DFT results

Q: What does AM05 give for breithauptite (NiSb) [P6$_{3}$/mmc, No. 194]?
A: The C13 is 92.78 GPa, the C33 is 194.1 GPa, the C44 is 74.93 GPa, the VRH Poisson's ratio is 0.310, the longitudinal sound velocity v$_{l}$ (polycrystalline) is 4.792 km/s and the polycrystalline shear wave velocity is 2.513 km/s.

Task: estimate the PBEsol result for Ni$_{3}$Pd [P6$_{3}$/mmc, No. 194].
Answer: C13 152.0 GPa, C33 351.1 GPa, C44 52.56 GPa, highest spin magnetic moment among all atomic sites 0.728 μ_B, VRH Poisson's ratio 0.355 and longitudinal sound velocity v$_{l}$ (polycrystalline) 5.530 km/s

Task: estimate the PBEsol result for PbTiO$_{3}$ [P4mm, No. 99] (at 12 GPa).
Answer: C13 146.7 GPa, C33 268.0 GPa, C44 75.04 GPa, VRH Poisson's ratio 0.314, longitudinal sound velocity v$_{l}$ (polycrystalline) 6.142 km/s and polycrystalline shear wave velocity 3.198 km/s
Experiment gives PbTiO3 (P4mm) at ambient pressure a C13 of 77 GPa (single crystal, Brillouin scattering) and a C33 of 70 GPa (single crystal, Brillouin scattering). Experiment gives PbTiO3 (tetragonal perovskite, P4mm) at ambient pressure a Poisson's ratio of 0.2. Experiment gives PbTiO3 (tetragonal, P4mm) at ambient pressure a C44 of 69 GPa.

Task: estimate the PBEsol result for ScAl$_{2}$N$_{3}$ [P3m1, No. 156].
Answer: C13 92.47 GPa, C33 372.3 GPa, C44 28.33 GPa, VRH Poisson's ratio 0.346, longitudinal sound velocity v$_{l}$ (polycrystalline) 8.784 km/s and polycrystalline shear wave velocity 4.266 km/s

Q: What does PBEsol give for AuCuIn$_{2}$ [P$\bar{3}$m1, No. 164]?
A: The C13 is 73.11 GPa, the C33 is 146.7 GPa, the C44 is 37.05 GPa, the intraband plasma frequency ω$_{p}$ (isotropic average) is 8.133 eV, the unscreened plasma energy in the basal plane is 8.359 eV and the ω$_{p}$ ∥ c is 7.663 eV.

Task: estimate the r2SCAN result for ordered Ta$_{0.5}$Nb$_{0.5}$C [P4/mmm, No. 123].
Answer: C13 163.5 GPa, C33 660.0 GPa, C44 176.6 GPa, VRH Poisson's ratio 0.240, longitudinal sound velocity v$_{l}$ (polycrystalline) 7.359 km/s and polycrystalline shear wave velocity 4.303 km/s

Task: estimate the PBEsol result for ordered Zr$_{0.5}$Ti$_{0.5}$N [R$\bar{3}$m, No. 166].
Answer: C13 191.8 GPa, C33 465.6 GPa, C44 204.8 GPa, VRH Poisson's ratio 0.244, longitudinal sound velocity v$_{l}$ (polycrystalline) 8.750 km/s and polycrystalline shear wave velocity 5.093 km/s

Q: What does PBEsol give for ScGaPAs [R3m, No. 160]?
A: The C13 is 48.19 GPa, the C33 is 122.2 GPa, the C44 is 0.50 GPa and the VRH Poisson's ratio is 0.437.

Task: estimate the LDA result for ZnSiN$_{2}$ [P3m1, No. 156].
Answer: C13 98.06 GPa, C33 435.6 GPa, C44 78.74 GPa, VRH Poisson's ratio 0.279, longitudinal sound velocity v$_{l}$ (polycrystalline) 8.163 km/s and polycrystalline shear wave velocity 4.521 km/s

Q: What does r2SCAN give for Ta$_{2}$CuAl [P4/mmm, No. 123]?
A: The C13 is 130.5 GPa, the C33 is 242.5 GPa, the C44 is 123.0 GPa, the intraband plasma frequency ω$_{p}$ (isotropic average) is 4.911 eV, the unscreened plasma energy in the basal plane is 5.571 eV and the bulk resistivity × MFP, directional mean is 10.69 10⁻¹⁶ Ω m².

Task: estimate the PBEsol result for AlTaC$_{2}$ [R$\bar{3}$m, No. 166].
Answer: C13 133.6 GPa, C33 468.5 GPa, C44 102.0 GPa, intraband plasma frequency ω$_{p}$ (isotropic average) 4.958 eV, unscreened plasma energy in the basal plane 5.093 eV and ω$_{p}$ ∥ c 4.677 eV

Q: What does PBEsol give for wurtzite BeO [P63mc]?
A: The C13 is 89.38 GPa, the C33 is 474.3 GPa, the C44 is 136.9 GPa, the VRH Poisson's ratio is 0.213, the longitudinal sound velocity v$_{l}$ (polycrystalline) is 11.84 km/s and the polycrystalline shear wave velocity is 7.150 km/s.
Measurements on it find a C13 of 88.5 GPa (at room temperature, on a single crystal), a C33 of 494 GPa (bromellite), a C44 of 153 GPa (bromellite, 298 K), a Poisson's ratio of 0.26 (ceramic), a longitudinal speed of sound of 12.16 km/s (298 K) and a transverse speed of sound of 7.279 km/s (wurtzite, 298 K, Hill average of single-crystal elastic constants, ultrasonic pulse).